Calculated properties

(001)-oriented CaBi2 surface (space group Cmcm), 11.3 Å thick layer; PBEsol; work function: 3.8 eV
PtS2 (space group P-3m1), free-standing 2D crystal, 2L; HSE06; ionization potential: 6.1 eV
MgGaN (space group P4/nmm), neutral Ga-on-Mg antisite defect (Ga_Mg), 24-atom simulation cell, with respect to the elemental phases; PBEsol; defect formation energy: 1.6 eV
Mg2CdZn3O6 (space group R3); PBEsol; density: 5.034 g/cm³; mean distance to the nearest neighbour: 1.984 Å; lattice constant a: 5.739 Å; lattice constant c: 15.72 Å; mean distance from Mg to its 4 nearest neighbours: 1.963 Å; mean distance from Cd to its 4 nearest neighbours: 2.166 Å
t-BaSnF4, free-standing 2D crystal, 1-layer slab; PBE+D3(BJ); electron affinity: 1.4 eV
RuNiGe2 (space group P2_1); LDA (remark: doubtful); density of states within about 0.2 eV of the Fermi level: 0.193 states/eV per atom
LiBiPb2O6 (space group R3), Hf incorporated on the Pb sublattice (Hf_Pb) (site 2 of 2), 1/6 substitution; HSE06@PBE; calculated widest gap near the Fermi level: 1.696 eV; calculated gap between filled and empty levels: 1.696 eV
(10-10)-oriented hexagonal CdTe surface, 16.2 Å thick layer; HSE06@PBE; calculated smallest direct gap: 1.696 eV [measured: CdTe (P63mc): band gap = 1.47 eV (film, UV-Vis absorption)]
Sn2CSi (space group P-4m2), Bi incorporated on the Sn sublattice (Bi_Sn), 1/16 substitution; LDA; density of states within about 0.4 eV of the Fermi level: 0.130 states/eV per atom
geikielite (MgTiO3) (space group R-3), neutral Ti-on-Mg antisite defect (Ti_Mg), 40-atom simulation cell, with respect to the elemental phases; PBEsol; defect formation energy: 0.7 eV
Fe2SSe (space group P2_1/m), free-standing 2D crystal, 3L; rVV10 (remark: doubtful); work function: 4.7 eV
Sn3GeO8 (space group Pmmm), Al substituting for Sn (site 1 of 3), 1 in 6; PBEsol; substitution energy: -1.3 eV
Sc2InAl2N5 (space group Cm), neutral N monovacancy (V_N) (next to 2 Al, 2 In and 2 Sc), periodic cell with 30 atoms; PBE (remark: doubtful); net spin moment of the cell: 0.443 μB; largest spin moment on one atom: 0.027 μB
Al3GaP4 (space group Cm), (010) surface, 3.9 Å film; PBE; calculated smallest direct gap: 2.290 eV
(11-20)-oriented In2Ga2AlAs5 surface (space group R3m), 4.2 Å thick layer; PBE; surface energy: 0.4 J/m²
Ta2AsP, slab cut parallel to the (010) plane, ~8 Å thick ({100} of the parent tetragonal lattice), outermost As replaced by Ge; LDA; density of states within about 0.2 eV of the Fermi level: 0.629 states/eV per atom
(11-20)-oriented InGaN2 surface (space group R-3m), 6.3 Å thick layer; PBEsol; surface energy: 1.4 J/m²
Ti3CN2 (space group P-3m1); PET-MAD-S 1.6 (machine-learned potential) (remark: without LO-TO splitting); top optical phonon: 609 cm⁻¹
GeSe, Al incorporated on the Ge sublattice (Al_Ge) in a sheet, with 25% aluminum; PBE; calculated gap between filled and empty levels: 0.000 eV
WCrSi4 (space group Cmmm); SevenNet-0 (machine-learned potential); bulk modulus: 222 GPa
InGaS2 (space group R3m), free-standing 2D crystal, 2L; rev-vdW-DF2 (remark: doubtful); electron affinity: 5.2 eV
GeSi2N4 (space group Pm), neutral N vacancy (site 8 of 8), 28-atom cell, from the pure elements; MACE-MPA-0 (machine-learned potential); defect formation energy: 4.7 eV
Zn4Se3Te (space group Amm2); HSE06@PBE; calculated band gap: 1.7 eV
In (space group Fm-3m), (001) surface, 12.0 Å film; PBE (remark: doubtful); density of states within about 0.2 eV of the Fermi level: 0.482 states/eV per atom
BiInSe2Te (space group R3m); PET-OMAD-S+D3(BJ) (machine-learned potential); volume: 26 Å³ per atom
InGa3N4 (space group Pm), Si incorporated on the Ga sublattice (Si_Ga) (site 3 of 3), with 16.7% silicon; PBE; calculated widest gap near the Fermi level: 1.048 eV; calculated gap between filled and empty levels: 0.000 eV [measured: InGa3N4 (alloy, P63mc): band gap = 2.55 eV (film, 105 nm, 295 K, optical transmission)]
Au4In7Bi (space group Amm2), Sn incorporated on the In sublattice (Sn_In) (site 5 of 5), with 7.14% tin; PBE; density of states within about 0.4 eV of the Fermi level: 0.379 states/eV per atom
cubic perovskite PbSnO3 (space group Pm-3m), neutral Sn vacancy, 40-atom cell, from the pure elements; PET-OMAD-S (machine-learned potential); defect formation energy: 9.4 eV
InGa2Al2Sb5 (space group Imm2), (100) surface, 8.9 Å film; PBE+D3 (remark: doubtful: it includes the strain energy of another functional's geometry); surface energy: 0.6 J/m²
Sn3SiGe4 (space group P3m1), neutral Sn monovacancy (V_Sn) (site 1 of 3), periodic cell with 32 atoms; LDA; density of states within about 0.4 eV of the Fermi level: 0.242 states/eV per atom
TiHfNbC3 (space group P3m1); PET-MAD-S 1.6 (machine-learned potential); bulk modulus: 255 GPa
SiGe (space group I-4m2); PBE; lattice constant a: 3.970 Å; lattice constant c: 28.04 Å